DFT results

1. Au2ZrP2 (space group P-3m1, trigonal): r2SCAN volume 18 Å³/atom
2. Cu3AgCl4 (space group I-42m, tetragonal), -0.8% isotropic strain within the (001) plane: MACE-MPA-0+D3(BJ) (machine-learned potential) volume 21 Å³/atom
3. Ca3IrAl3Si2 (space group P-62m, hexagonal): OFR2 volume 20 Å³/atom
4. LaCuO3 (space group R-3c, rhombohedral), under uniaxial strain of -2.4% in the [0001] direction: PBEsol volume 11 Å³/atom [measured: unstrained LaCuO3 (R-3c): volume = 11.54 Å³/atom (diffraction)]
5. ordered Ba0.5Sr0.5ZrO3 (space group Imm2, orthorhombic): LDA volume 14 Å³/atom
6. CaMgSe2 (space group C2/m): LDA volume 27 Å³/atom
7. SrMg2Rh (space group R3m, rhombohedral): SevenNet-l3i5 (machine-learned potential) volume 27 Å³/atom
8. Cd3Be3S2Se4 (space group P3m1, trigonal): PET-OMat-S (machine-learned potential) volume 22 Å³/atom
9. In2Al2P3As (space group R3m): PBEsol volume 23 Å³/atom
10. Ni2TaAl3 (space group Cmmm, orthorhombic): PET-OMat-S (machine-learned potential) volume 14 Å³/atom
11. WRu3 (space group I4/mmm, tetragonal): HSE06 volume 14 Å³/atom
12. BaPt3Ni2 (space group P6/mmm, hexagonal): PBEsol volume 17 Å³/atom